We ran GGA-PBEsol on a slab model of the (101̄0) surface of MgIn₅ (approximately 10 Å in thickness, {11-20}-oriented with respect to the parent hexagonal axes) and found that its density of electronic states g(E) within roughly 0.2 eV on either side of the Fermi level is 0.482 states/eV per atom.
We ran GGA-PBEsol on Mg₃ZnIn₂ in No. 38 and found that its density of electronic states g(E) within roughly 0.4 eV on either side of the Fermi level is 0.386 states/eV per atom.
When a (11-20) film of InN (about 7 Å thick) is calculated with RPBE, the CBM depth below vacuum is 4.6 eV.
When a (112̄0)-oriented 2H-SiGe surface (film thickness: 5.9 Å, termination: H) is calculated with HSE06@PBE, the valence band maximum below the vacuum level is 5.5 eV.
When a (110)-oriented Ni₂GeSi surface in No. 25 (11.4-Å-thick slab) is calculated with PW91 (remark: doubtful: it includes the strain energy of another functional's geometry), the E_surf is 0.7 J m⁻².
We ran SevenNet-0 (machine-learned potential) on MnCoPdNi in No. 25 and found that its min. optical phonon freq. at Γ (imag. as negative) is 64.03 cm⁻¹.
When a (101̄0)-oriented L11 PtAg surface in No. 166 (5.7-Å-thick slab) is calculated with GGA-PBE, the work function Φ is 4.9 eV.
When HgZn₃Se₄ in No. 8 is calculated with HSE06@PBE, the theoretical VBM–CBM gap is 1.4 eV.
When a vanadium-on-niobium substitution in TaNbC₂ in No. 166 (1 out of 7) is calculated with rSCAN, the density of electronic states g(E) within roughly 0.4 eV on either side of the Fermi level is 0.324 states/eV per atom.
We ran GGA-PBE on ZrSn3O8 in I-42m and found that its mass per unit volume is 6.707 g cm⁻³, its unit-cell edge length c is 10.93 Å and its average distance from Sn to its 4 nearest neighbors is 2.042 Å.
We ran LDA+SOC on an atomically thin sheet of Ga₂SeS in No. 186 (2-layer) (remark: doubtful) and found that its valence band maximum below the vacuum level is 5.7 eV.
We ran GGA-PBEsol on an atomically thin sheet of GeSb₂Se₂Te₂ (remark: doubtful) and found that its CBM depth below vacuum is 5.0 eV.
When V4Co2Ni2Si3Ge in Fmm2 is calculated with SevenNet-l3i5 (machine-learned potential), the G_Hill is 43.34 GPa, the E_VRH is 122.1 GPa, the maximum zone-centre phonon frequency ω_max of the modelled cell is 385.4 cm⁻¹, the V₂CoNiSi₂–V₂CoNiGe₂ mixing energy (P4̄m2 endmembers as reference) is 2.775 meV/atom, the ν (Hill average) is 0.409 and the polycrystalline longitudinal sound velocity is 6.839 km/s.
When a sheet of Nb2SnPtS8 is calculated with WC, the theoretical VBM–CBM gap is 0.0 eV.
We ran GGA-PBE on Ti2Co3Ga in P63/mmc and found that its density of electronic states g(E) within roughly 0.4 eV on either side of the Fermi level is 1.289 states/eV per atom.
When the (11-20) surface of Cd2SSe in R-3m (7.9 Å film) is calculated with r²SCAN, the valence band maximum below the vacuum level is 5.4 eV.
When a (010)-oriented MgSn₂O₃ surface in No. 11 (6.0-Å-thick slab) is calculated with LAK, the CBM depth below vacuum is 3.0 eV.
We ran GGA-PBE on ZnFe₂HfO₆ in No. 146 and found that its maximum local spin moment is 3.516 μB.
When LaLuB₁₂ in No. 225 is calculated with optB86b-vdW, the density of electronic states g(E) within roughly 0.4 eV on either side of the Fermi level is 0.137 states/eV per atom.
We ran vdW-DF2 on a neutral native palladium interstitial in PtPdTe₂Se₂ in No. 156 (calculated in a cell of 36 atoms) and found that its density of electronic states g(E) within roughly 0.4 eV on either side of the Fermi level is 0.395 states/eV per atom.
When a (001)-oriented Ge surface in No. 96 (film thickness: 5.4 Å, termination: H) is calculated with r²SCAN, the valence band maximum below the vacuum level is 5.4 eV.
We ran GGA-PBEsol on InAlN₂ in No. 156 and found that its theoretical largest energy gap near the Fermi level is 0.566 eV and its theoretical gap between the highest occupied and lowest unoccupied levels is 0.566 eV. In the lab, Al0.5In0.5N (alloy, wurtzite, P63mc) shows an optical gap of 2.56 eV (film, sputtered on sapphire, degenerate n-type 10^20-10^21 cm-3, Burstein-Moss shifted).
When a manganese-on-aluminum substitution in AlTlS₂ in No. 194 (1 out of 8) is calculated with r²SCAN, the substitution energy is 1.0 eV.
We ran GGA-PBE on a neutral gallium vacancy in a sheet of GaS (calculated in a cell of 36 atoms) and found that its maximum local spin moment is 0.140 μB.
We ran LDA on a (110)-oriented MnCuCdAl surface in No. 99 (8.0-Å-thick slab) and found that its density of electronic states g(E) within roughly 0.2 eV on either side of the Fermi level is 0.573 states/eV per atom, its spin polarisation near the Fermi level is -33.11 % and its maximum local spin moment is 3.667 μB.
When HfZrO4 in P21 is calculated with GGA-PBEsol, the volume is 11 Å³ per atom.
We ran LDA on an atomically thin sheet of TaSe₂ in No. 194 (2-layer) and found that its work function Φ is 5.7 eV. In experiments on TaSe2 (P63/mmc), the work function is 5.5 eV (film, 4 layers, in-situ ultraviolet photoemission).
We ran HSE06 on a neutral C vacancy in HgSnCO in R3m (64-atom cell) and found that its theoretical largest energy gap near the Fermi level is 0.560 eV and its theoretical gap between the highest occupied and lowest unoccupied levels is 0.183 eV.
When the (100) surface of Nb2C in Pnma (5.4 Å film) is calculated with GGA-PBE, the theoretical VBM–CBM gap is 0.0 eV. When bulk NbC0.5 (alloy, orthorhombic) is measured, the band gap is 0 eV (a metal, no gap).
When Sb substituting for Mo in WMoSe3Te in P3m1 (1 in 4) is calculated with PBE+D3(BJ) (remark: doubtful), the total spin moment per cell is 0.186 μB and the maximum local spin moment is 0.045 μB.
We ran r2SCAN+rVV10 on a (110)-oriented Ta₂NbC₂Si surface in No. 107 (6.6-Å-thick slab) and found that its density of electronic states g(E) within roughly 0.2 eV on either side of the Fermi level is 0.473 states/eV per atom.
When a (100)-oriented BaMgSi surface in No. 129 (9.2-Å-thick slab) is calculated with r²SCAN, the E_surf is 0.8 J m⁻².